DFT results

| Formula | Symmetry | Case | Functional | Remark | Calculated max. energy gap near EF [eV] | experiment |
|---|---|---|---|---|---|---|
| tetragonal LaVO4 | No. 141 | Pt_V center, 25% Pt | r2SCAN+SOC | doubtful | 0.653 | undoped LaVO4 (monoclinic monazite, P21/c): band gap = 3.5 eV (powder) |